Calculated properties

[r²SCAN] full-Heusler Co2FeGe, +2.4% [110] uniaxial strain, lateral dimensions fixed: net magnetic moment μ = 1.50 Bohr magnetons per atom; vs experimental value: unstrained Co2FeGe (full-Heusler, Fm-3m): saturation moment per atom 1.385 μB